DFT results

crystal  space group  system  theory  remark  result  experiment
α-tin  Fd-3m, no. 227  -  DFT (PBE)  -  density 5.355 g cm⁻³; ⟨dNN⟩ 2.881 angstrom; lattice constant a 6.653 angstrom; avg. NN distance at the Sn site (4 neighbors) 2.881 angstrom  density 5.75 g/cm³ (grey, diamond, 298 K), a = 6.49 Å (293 K, semiconducting tin)
In2Ga2P3As  R3m  -  hybrid DFT (HSE06)  -  calculated minimum direct band gap 1.062 eV  -
GeSiO4  P2, no. 3  lattice fixed to that of SnSiO4  DFT (LDA)  -  CBM effective mass 0.80 mₑ  -
Ti2SiGe  Pmmm, no. 47  at a pressure of 5 GPa  optB88-vdW  -  mean atomic volume 15 Å3/atom  -
InAlP2  P3m1  -  PET-MAD-S 1.6 (machine-learned potential)  -  K0 72 GPa  -
PbSi2N4  Cc, no. 9  lattice fixed to that of GeSi2N4  DFT (PBE)  -  ⟨dNN⟩ 1.742 angstrom; avg. NN distance at the Pb site (4 neighbors) 2.044 angstrom  -
WMoSe4  P-6m2  -  r2SCAN+rVV10  -  calculated band gap Eg 0.9 eV  Mo0.5W0.5Se2 (monolayer, P63/mmc): optical gap 1.57 eV (monolayer, 300 K, photoluminescence)
palladium (Pd)  Fm-3m, no. 225  -  SevenNet-l3i5 (machine-learned potential)  -  G_VRH 53.13 GPa; Hill Young's modulus EH 144.0 GPa; stiffness matrix element C11 204.0 GPa; stiffness matrix element C12 147.3 GPa; stiffness matrix element C44 80.80 GPa; Poisson's ratio (Voigt–Reuss–Hill average) 0.355  shear modulus 43 GPa (polycrystal, 298 K, coarse-grained, ultrasonic), Young's modulus 121 GPa (isotropic mean value), C11 224 GPa (single crystal, 298 K), C12 176.1 GPa (fcc, 0 K), C44 71.2 GPa (fcc, 0 K), Poisson's ratio 0.39 (polycrystal, 295 K)
TiPtS4  P2/m, no. 10  -  MACE-MPA-0+D3(BJ) (machine-learned potential)  without LO-TO splitting  ω_max(Γ) 322 cm^-1  -
AuTe2I  Pmma, no. 51  +1.5% (010) biaxial strain  DFT (r2SCAN)  -  longest Au–neighbour distance in the first coordination sphere 2.712 angstrom; lattice strain Δd/d0 of the (010) planes -0.740 %  -
AuScO2  P4/mmm, no. 123  lattice fixed to that of AuAlO2  vdW-DF2  -  density of states within about 0.2 eV of the Fermi energy 0.526 states/eV per atom; average electron speed at the Fermi level 2.283 10⁵ m/s  -
BaNbPt4  F-43m, no. 216  -  revTPSS  -  density of states within about 0.2 eV of the Fermi energy 1.162 states/eV per atom  -
orthorhombic lanthanum manganite  -  -1.6% (001) biaxial strain  DFT (r2SCAN)  -  density of states within about 0.4 eV of the Fermi energy 0.112 states/eV per atom; spin polarisation in the vicinity of the Fermi level 99.62 %; highest spin moment of any atom 3.749 Bohr magnetons; energy difference ΔE with respect to the unstrained lattice 5.135 meV atom⁻¹; avg. in-plane stress (+ = tension) -3.944 GPa  unstrained LaMnO3 (perovskite, Pnma): ordered moment 3.9 μB (for Mn)
Al4Te2SeS  P3m1, no. 156  -  HSE06@PBE  -  calculated band gap Eg 1.6 eV  -
HfTaC2  R-3m, no. 166  under uniaxial strain of +0.8% in the [1-100] direction  DFT (PBE)  -  density of states within about 0.2 eV of the Fermi energy 0.282 states/eV per atom; average electron speed at the Fermi level 7.370 10⁵ m/s; energy difference ΔE with respect to the unstrained lattice 1.115 meV atom⁻¹; uniaxial tensile stress (negative in compression) 3.780 GPa  -
anatase-type zirconia  -  +2% (001) biaxial strain  DFT (PBEsol)  -  energy difference ΔE with respect to the unstrained lattice 8.732 meV atom⁻¹; avg. in-plane stress (+ = tension) 5.089 GPa  -
Mg3Lu  Pm-3m, no. 221  -  CHGNet 0.3.0 (machine-learned potential)  -  mean atomic volume 25 Å3/atom  -
Cd3ZnS3Se  Ima2, no. 46  -  Stillinger-Weber (force field)  -  K0 65 GPa  -
BaGeCO  P3m1, no. 156  -  DFT (PBEsol)  -  calculated band gap Eg 0.0 eV  -
SiGe  R3m, no. 160  -1% (11-20) biaxial strain  hybrid DFT (HSE06)  -  calculated minimum direct band gap 1.413 eV  -
molybdenum diselenide (MoSe2)  -  two-dimensional (2D) nanosheet, εyy = +2.4%, other strain components zero, y in-plane and ⊥ shortest lattice vector  PW91  -  calculated band gap Eg 1.3 eV  -
In3AlO6  R3, no. 146  under uniaxial strain of +1.5% in the [1-100] direction, other dimensions fixed  DFT (PBEsol)  doubtful  harmonic average of the effective mass of holes over crystal directions 2.772 mₑ  -
MnCoB2  P2_1/m, no. 11  -  revTPSS  -  density of states within about 0.2 eV of the Fermi energy 0.575 states/eV per atom; spin polarisation in the vicinity of the Fermi level -56.62 %; highest spin moment of any atom 1.623 Bohr magnetons  -
Mg2ScVO6  Cc  -  DFT (PBE)  doubtful  harmonic average of the effective mass of holes over crystal directions 3.649 mₑ  -
Cd4S3Te  P3m1, no. 156  -3.6% biaxial strain parallel to (0001), zero out-of-plane strain  Stillinger-Weber (force field)  without LO-TO splitting  ω_max(Γ) 393 cm^-1  -
Ba2TiPbO6  Fm-3m, no. 225  -  DFT (PBEsol)  -  K0 147 GPa  -
SnGeSiN4  Pm, no. 6  -1.2% (100) biaxial strain  DFT (PBEsol)  doubtful  harmonic average of the effective mass of holes over crystal directions 3.590 mₑ  -
ScPb2SbO6  Imm2, no. 44  -1.6% (100) biaxial strain  DFT (PBE)  -  CBM effective mass 0.35 mₑ  -
GaNbC2  P6_3mc, no. 186  -1.5% (11-20) biaxial strain  MACE-MPA-0 (machine-learned potential)  doubtful: it relaxed to a cell whose proportions differ from the given one's by over 8%  energy difference ΔE with respect to the unstrained lattice 3.652 meV atom⁻¹; avg. in-plane stress (+ = tension) -3.017 GPa  -
wurtzite indium phosphide  -  -  DFT (LDA)  -  K0 71 GPa  InP (F-43m): bulk modulus 71 GPa (from measured elastic constants)
K3Cl2I  P-6m2, no. 187  -  SevenNet-l3i5+D3(BJ) (machine-learned potential)  -  lowest optical phonon frequency at Γ (imaginary shown as negative) 47.40 cm^-1  -
Ta2NbVO10  Pm, no. 6  -  HSEsol  -  calculated minimum direct band gap 3.124 eV  -